Calculated properties

Within HSE03, hexagonal CaNi2(10-10) surface in P6_3/mmc (13.0 Å thin film) is found to have a calculated band gap of 0.00 eV. Measurements on bulk CaNi2 (Fd-3m) find a band gap of 0 eV (a metal, no gap). Within HSE06, rhombohedral Na2ScO6I(11-20) surface in R-3 (8.2 Å thin film) is found to have a calculated band gap of 2.53 eV. Within DD-r2SCANH, ZrAuAl in F-43m is found to have a calculated band gap of 0.93 eV. Within GAM, a (100) thin film of WRh2Co (film thickness ca. 8 Å, {0001} surface in the underlying hexagonal setting, Ir substitution at the outermost Co positions) is found to have a calculated band gap of 0.00 eV. Within HSE06, monoclinic Cu2Ge3O8(100) surface in C2/m (9.6 Å thin film) (remark: not the ground state) is found to have a calculated band gap of 2.88 eV. A (11-20) film of ScMoC2 (about 8 Å thick (on the ordered crystal's own axes)) was studied in GGA-PBEsol, where its calculated band gap equals 0.00 eV. Within HSE12s+SOC, the (110) surface of Ga2AsBi in I-42d (14.9 Å film) is found to have a calculated band gap of 0.57 eV. orthorhombic LiGaSeS in I2_12_12_1 was studied in WC, where its calculated band gap equals 2.52 eV. Within r²SCAN, rhombohedral dibismuth triselenide(0001) surface in R-3c (9.7 Å thin film) is found to have a calculated band gap of 1.10 eV. Experiment gives bulk Bi2Se3 (tetradymite, R-3m) a band gap of 0.27 eV (298 K). monoclinic Mg3PdZn in C2/m was studied in HSEsol, where its calculated band gap equals 0.00 eV. Within B3LYP, orthorhombic GaAl4P2As3 in Imm2 is found to have a calculated band gap of 2.67 eV. Within HSE06, the (010) surface of MgZr3Pt2PdIn2 in Amm2 (19.6 Å film) is found to have a calculated band gap of 0.00 eV. Within HSE06, tetragonal RbKN6 in I422 is found to have a calculated band gap of 5.51 eV. trigonal SrCaAu2Sn2(11-20) surface in P-3m1 (9.6 Å thin film) was studied in LDA, where its calculated band gap equals 0.00 eV. Within HSE12s, tetragonal Ag8Sn in I4/mmm is found to have a calculated band gap of 0.00 eV. tetragonal Ag2Cu3(100) surface in P4/mmm (6.9 Å thin film) was studied in HISS, where its calculated band gap equals 0.00 eV. monoclinic Ta5Mo(100) surface in C2/m (9.8 Å thin film) was studied in HSE06, where its calculated band gap equals 0.00 eV. Within HSEsol, Ba2Ca2SbBiS in I4mm is found to have a calculated band gap of 1.03 eV. A (10-10) thin film of Ba7Sr4Ca (about 12 Å thick, orientation given in the ordered crystal's axes, with rubidium in place of the outermost barium) was studied in HSE06, where its calculated band gap equals 0.00 eV. Be2Ge2P3Sb in C2 was studied in HSE06, where its calculated band gap equals 1.06 eV. Within r²SCAN, orthorhombic IrAg2Zn8(001) surface in Immm (17.0 Å thin film) is found to have a calculated band gap of 0.00 eV. Within HSE06, tetragonal Sc4ZrPd5(101) surface in P4/mmm (9.5 Å thin film) is found to have a calculated band gap of 0.00 eV. Within HSE06, orthorhombic WMoGe2Si2(010) surface in Amm2 (9.2 Å thin film) is found to have a calculated band gap of 0.00 eV. Within HSE06, tetragonal CaZn2GaSi(100) surface in I-4m2 (6.0 Å thin film) is found to have a calculated band gap of 0.00 eV. Within HSE06, monoclinic Cu2ZnSiO4(010) surface in C2/m (5.6 Å thin film) is found to have a calculated band gap of 2.83 eV. Within HSE06@PBE, monoclinic GaAlN2(010) surface in Cm (4.7 Å thin film) is found to have a calculated band gap of 2.85 eV. Within HSE06, rhombohedral RaWF6(11-20) surface in R-3m (11.4 Å thin film) (remark: doubtful: the result may owe much to the strain of another method's geometry) is found to have a calculated band gap of 0.53 eV. The (100) surface of La8Al2Ge in C2/m (8.8 Å film) was studied in r²SCAN, where its calculated band gap equals 0.00 eV. The (311) surface of Ni3Si in Pm-3m (4.2 Å film) was studied in HSE06, where its calculated band gap equals 0.00 eV. Experiment gives bulk Ni3Si (Pm-3m) a band gap of 0 eV (metallic, no gap). The (11-20) surface of Hf2Ti2C3N in R-3m (7.9 Å film) was studied in HISS, where its calculated band gap equals 0.00 eV. tetragonal Cd4ZnS4Te(100) surface in I-4m2 (8.3 Å thin film) was studied in r²SCAN, where its calculated band gap equals 1.36 eV. orthorhombic ScTaCo2Bi2(100) surface in Pmn2_1 (8.6 Å thin film) was studied in r2SCAN+rVV10, where its calculated band gap equals 0.24 eV.